Calculated properties

r2SCAN meta-GGA gives BaPbSc2O5 (space group P4mm) a cell volume per atom of 15.1 A^3/atom. r2SCAN meta-GGA gives rhombohedral Sc2NH (space group R-3m) (remark: the magnetic order is undecided) a net spin moment of 0.12 Bohr magnetons per atom. HSE06 hybrid DFT predicts that NaAuS (space group Cmcm) has a cell volume per atom of 24.0 A^3/atom. r2SCAN+rVV10 predicts that triclinic BaGeO3 (space group P-1) has a cell volume per atom of 17.1 A^3/atom. r2SCAN+rVV10 predicts that hexagonal Ra3Ba3Sb2N2 (space group P-6m2) has a crystallographic density Dx of 6.63 g cm⁻³, an energy above the convex hull of competing phases of 5 meV atom⁻¹ and a cohesive energy Ec of 3.72 eV per atom. PBEsol, harmonic gives trigonal RbInP2Se6 (space group P312) (element: Rb) a wavenumber of the softest Γ-point optical mode from DFT-PBEsol (negative when imaginary) of -17 cm⁻¹, a highest Γ-point phonon frequency without LO-TO splitting (PBEsol) of 455 cm⁻¹, a PBEsol-calculated frequency of the lowest-lying cell-doubling phonon (negative for an unstable mode) of -11 cm⁻¹, a most negative imaginary-mode wavenumber calculated with the PBEsol functional (0 if none) of -17 cm⁻¹ and a maximum lattice vibrational frequency at the PBEsol level of 455 cm⁻¹. r2SCAN+rVV10 predicts that orthorhombic TlInSe2 (space group Pmmn) has a cell volume per atom of 26.7 A^3/atom. As measured, TlInSe2 (I4/mcm) has a volume of 27.77 Å³/atom (diffraction). r2SCAN+rVV10 predicts that trigonal Cs3Ge2Br9 (space group P3m1) has a crystallographic density Dx of 4.48 g cm⁻³, an energy above the convex hull of competing phases of -8 meV atom⁻¹ and a cohesive energy Ec of 2.99 eV per atom. HSE06 hybrid DFT predicts that RbTl(SeO4)2 (space group P321) has a computed band-gap energy of 3.59 eV. r2SCAN meta-GGA predicts that orthorhombic NbBe (space group Cmcm) has a net spin moment of 0.00 Bohr magnetons per atom. HSE06 hybrid DFT gives MgZnAs4 (space group F222) a cell volume per atom of 22.7 A^3/atom. DFT (PBEsol) gives tetragonal YbNiPH (space group P4/nmm) a 300 K nanowire resistivity for a square cross section 8 nm on a side of 26.7 μΩ·cm. r2SCAN meta-GGA predicts that hexagonal Tc2Os7C (space group P-6m2) has a cell volume per atom of 13.2 A^3/atom. r2SCAN meta-GGA gives rhombohedral AgZnF3 (space group R-3c) a crystallographic density Dx of 6.15 g cm⁻³, an energy above the convex hull of competing phases of -5 meV atom⁻¹ and a cohesive energy Ec of 3.42 eV per atom. r2SCAN+rVV10 predicts that rhombohedral Ca6PN3 (space group R3) has a net spin moment of 0.00 Bohr magnetons per atom. a calculation of effective masses (r2SCAN on HSE06's structure, without spin-orbit coupling) gives rhombohedral RbLaO2 (space group R-3m) a minimum eigenvalue of the hole effective-mass tensor of 1.84 m0, a hole effective mass in the heaviest direction of 3.02 m0, a splitting between the top two valence bands at the VBM of 0.03 eV, a smallest vertical gap to the next band up among states near the conduction band edge of 1.73 eV and a minimum splitting between the top two valence bands near the VBM of 0.00 eV. isotropic Eliashberg theory in r2SCAN predicts that orthorhombic ScMoB3 (space group Cmcm) has a superconducting critical temperature Tc from the isotropic Eliashberg equations of 0.0 K. r2SCAN+rVV10 gives PtPbBi (space group F-43m) a computed band-gap energy of 0.00 eV. HSE06 hybrid DFT gives rhombohedral SrCdGe2O6 (space group R3) a computed direct band gap of 4.00 eV, a crystallographic density Dx of 6.10 g cm⁻³ and an energy above the convex hull of competing phases of 104 meV atom⁻¹. HSE06 hybrid DFT gives monoclinic Ba7PbCl16 (space group Pm) a computed band-gap energy of 5.60 eV. r2SCAN meta-GGA gives NbTc (space group Fd-3m) a cell volume per atom of 15.9 A^3/atom. r2SCAN meta-GGA predicts that rhombohedral CuF3 (space group R-3c) has a crystallographic density Dx of 4.51 g cm⁻³. HSE06 hybrid DFT gives GeS2 (space group P42/nmc) a computed direct band gap of 2.44 eV. r2SCAN+rVV10, for the best-conducting or the mean polarisation gives tetragonal BaCuGa3 (space group I4mm) a lowest plasmon resonance energy (max-conductivity or avg. polarization) of 11.96 eV.